Mn2TeO6 (P42/mnm) | DFT-PBE | density ρ 5.65 g cm⁻³ | formation energy with respect to competing phases 77 meV per atom | crystal binding energy relative to isolated atoms 4.59 eV/atom [observed: density = 5.69 g/cm³ (trirutile, powder, 293 K, pycnometry)]
FeK4O12Te3 (No. 160) | DFT-r2SCAN | density ρ 4.58 g cm⁻³ | formation energy with respect to competing phases 74 meV per atom | crystal binding energy relative to isolated atoms 3.87 eV/atom
hexagonal Ge2Sb2Te5 | DFT-PBE | calculated VBM–CBM gap 0.47 eV [observed: optical gap = 0.5 eV (hexagonal)]
As3CoMn3Rh2 (No. 38) | DFT-r2SCAN | magnetic moment per atom 1.16 μ_B/atom
IrSbTe (P213) | DFT-r2SCAN | rigidity modulus 89 GPa | Young's modulus 218 GPa
AsTeCl (P63mc) | HSE06+D3 | magnetic moment per atom 0.00 μ_B/atom
CoK2O4Si (No. 82) | DFT-r2SCAN | calculated min. direct gap 2.18 eV
LiMn4O8 (No. 10) | r²SCAN+U | heat of formation -1.93 eV/atom
HfO2 (Pca21) | r²SCAN, at 300 K with vibrations | r2SCAN volume at 300 K including vibrational effects 11.23 A^3/atom [observed: HfO2 (P21/c): volume = 11.53 Å³/atom (diffraction)]
BaNO3SbSr (No. 44) | DFT-r2SCAN | density ρ 6.28 g cm⁻³ | crystal binding energy relative to isolated atoms 4.76 eV/atom
Cs2GdI6Rb (No. 146) | DFT-PBE | calculated min. direct gap 1.66 eV
CsHgCoF6 (I-4m2) | r²SCAN+U | maximum atomic magnetic moment μ_max 3.09 μ_B | magnetization 0.00 T | energy of the lowest non-ferromagnetic order relative to the ferromagnetic state -23 meV per magnetic atom